Within r2SCAN+D3(BJ), 4Hb-TaS2 (P63/mmc) (-1.5% biaxial strain in the (11-20) plane) is found to have an average volume per atom of 18.7 Å³ per atom. Experiment gives unstrained TaS2 (Fmm2) a volume of 35.06 Å³/atom (diffraction).
Al3Ga2Zr (P-4m2) was studied in r²SCAN, where its average volume per atom equals 18.0 Å³ per atom.
Within r²SCAN, Hf2GeN (P63/mmc) (+2.4% biaxial strain in the (0001) plane) is found to have an average volume per atom of 15.5 Å³ per atom.
Cd2OS (P3m1) was studied in PBEsol, where its average volume per atom equals 20.1 Å³ per atom.
Ca3N2 (C2/m) was studied in HSEsol, where its average volume per atom equals 16.7 Å³ per atom.
V2MgO6 (C2/m) (-1.6% biaxial strain in the (001) plane) was studied in r²SCAN (remark: doubtful: this method may have relaxed the cell to another structure than the given one), where its average volume per atom equals 12.8 Å³ per atom. As measured, unstrained V2MgO6 (C2/m) has a volume of 11.28 Å³/atom (diffraction).
Within PBEsol, SnHgAsSb (I212121) (remark: doubtful: two programs disagree under PBEsol) is found to have an average volume per atom of 31.1 Å³ per atom.
Within PET-OMat-S (machine-learned potential), Al3PdZr2 (R-3m) (+1.5% uniaxial strain along [1-100]) is found to have an average volume per atom of 17.7 Å³ per atom.